Computed values

PBEsol+D3(BJ) predicts that MgCa3Se4 in P-43m has a calculated band gap Eg of 2.97 eV.

GW (G0W0 from r2SCAN) gives CdCu2GeSe3Te in Cm (+0.5% uniaxial strain along [010]) a calculated direct gap Eg,dir of 0.279 eV.

HISS gives InGd2 in P6_3/mmc a magnetization M of 5.06 μB per atom.

DFT (PBEsol) predicts that AgGeSb in F-43m has a mass density of 7.325 g/cc, an average nearest-neighbor distance ⟨dNN⟩ of 2.813 Å, a lattice parameter along the a axis of 6.496 Å and an avg. NN distance at the Ge site (4 neighbors) of 2.813 Å.

r2SCAN meta-GGA predicts that GaMg3N3 in P4/mmm has a formation energy of -0.57 eV atom⁻¹.

DFT-LDA gives YAlO3 (yttrium orthoaluminate) in P2_1/m an average volume per atom of 13.0 Å³ per atom. Experiment gives YAlO3 (P63/mmc) a volume of 12.34 Å³/atom (diffraction).

DFT-LDA predicts that MgBa3O in Pm-3m (+2% biaxial strain in the (001) plane) has an electronic DOS in a window of about ±0.2 eV centered on the Fermi energy of 0.989 states/eV per atom, a strain energy of 2.153 meV atom⁻¹ and a ⟨σ∥⟩ (tension positive) of 0.590 GPa.

r2SCAN meta-GGA predicts that NiCoO3 in R-3 has a softest optical mode frequency at q = 0 (negative if unstable) of 223.4 cm^-1.

DFT-LDA predicts that CdGa4P4S in R3m has a hole conductivity effective mass (directional harmonic mean) of 0.199 m0.

r2SCAN meta-GGA predicts that HfTiSe4 in P21 has a hole conductivity effective mass (directional harmonic mean) of 0.318 m0, a maximum zone-centre phonon frequency ω_max of the modelled cell of 266.6 cm^-1 and an excess enthalpy over a mechanical mixture of P21/c HfSe2 and P21/c TiSe2 of 12.29 meV atom⁻¹.

PET-OMAD-S (machine-learned potential) predicts that Zn2HgCd5Se8 in P3m1 has a bulk modulus K of 53 GPa.

r2SCAN meta-GGA gives Cd2As3P in C2 an average bond length from As to its 4 closest atoms of 2.569 Å and an average bond length from P to its 4 closest atoms of 2.473 Å.

PET-OMat-S (machine-learned potential) predicts that Ag4Br3I in I-42m has an average volume per atom of 32.6 Å³ per atom.

MACE-MPA-0+D3(BJ) (machine-learned potential) gives Rb2NaTa3O9 in P-3m1 a bulk modulus K of 186 GPa.

DFT (PBEsol) predicts that ZnAgYLa in F-43m (remark: without LO-TO splitting) has a highest Γ-point phonon frequency of 128 cm^-1.

mBEEF gives Si7C in Pmm2 (-2.4% uniaxial strain along [010]) an average volume per atom of 16.8 Å³ per atom.